DFT results

GGA-PBEsol run on Zn2SiGeP2Sb2 in P1, no. 1, 1 + 1 superlattice finished: volume per atom = 23.0 A^3/atom
r²SCAN run on Pb2SeS in P4/nmm, no. 129, 2 + 2 superlattice finished: volume per atom = 28.1 A^3/atom
HSE run on SnPbMg2Se2Te2 in P3m1, no. 156, 2 + 2 superlattice finished: volume per atom = 32.0 A^3/atom
PET-OMat-S (machine-learned potential) run on Nb4MoCo3 in P4/mmm, no. 123 finished: volume per atom = 15.3 A^3/atom
PET-OMAD-S (machine-learned potential) run on Ca2Pt2Cd in Immm, no. 71 finished: volume per atom = 21.7 A^3/atom
PET-OMat-S (machine-learned potential) run on TaNbCo in P4/mbm, no. 127, 1 + 1 superlattice finished: volume per atom = 15.6 A^3/atom
GGA-PBEsol run on In2AsP in P4/mmm, 3 + 3 superlattice finished: volume per atom = 21.5 A^3/atom
HSE run on AgAlGaS3Br in Pm, no. 6, 2 + 2 superlattice finished: volume per atom = 24.2 A^3/atom
GGA-PBEsol run on WRh2Ni in Amm2, no. 38 finished: volume per atom = 13.2 A^3/atom
HSE run on hexagonal β-CuCNS finished: volume per atom = 17.9 A^3/atom [lab value: CuCNS (Pbca): volume 16.53 Å³/atom (diffraction)]
r²SCAN run on Fr2PtH2 in I4/mmm finished: volume per atom = 27.7 A^3/atom
SCAN run on MgCdTeSe in P4/mmm, no. 123, 1 + 1 superlattice finished: volume per atom = 24.5 A^3/atom
PET-OMat-S (machine-learned potential) run on HgRu2P in Cmcm finished: volume per atom = 15.8 A^3/atom
GGA-PBEsol run on Cu6TiIn in P21/m, 2 + 2 superlattice finished: volume per atom = 13.0 A^3/atom
PET-OMAD-S (machine-learned potential) run on Sc2Zr3Ti3P4 in Pmm2, no. 25, 1 + 1 superlattice finished: volume per atom = 16.6 A^3/atom
MACE-MPA-0 (machine-learned potential) run on Hf4Co2NiPt in P-1, no. 2, 2 + 2 superlattice finished: volume per atom = 16.8 A^3/atom
GGA-PBEsol run on LiNbRuPb in F-43m, no. 216 finished: volume per atom = 16.0 A^3/atom
MACE-MPA-0 (machine-learned potential) run on Eu2Zn2SiGe in P-6m2, 1 + 1 superlattice finished: volume per atom = 22.6 A^3/atom
GGA-PBEsol run on Ba4Sr6PdPt in Pmmn, no. 59, 2 + 2 superlattice finished: volume per atom = 47.3 A^3/atom
GGA-PBEsol run on zinc cyanamide in R-3m, no. 166 finished: volume per atom = 10.5 A^3/atom [lab value: ZnCN2 (I-42d): volume 13.16 Å³/atom (293 K, diffraction)]
GGA-PBEsol run on Eu2HFCl2 in P-4m2, 1 + 1 superlattice finished: volume per atom = 18.0 A^3/atom
PET-OMat-S (machine-learned potential) run on ZrMnGaC in P-6m2, no. 187 finished: volume per atom = 14.0 A^3/atom
GGA-PBEsol run on Ba2PtAu in R3m, no. 160 finished: volume per atom = 38.0 A^3/atom
r2SCAN+D3(BJ) run on Ag2AlGaO4 in R-3m, no. 166, 2 + 2 superlattice finished: volume per atom = 11.4 A^3/atom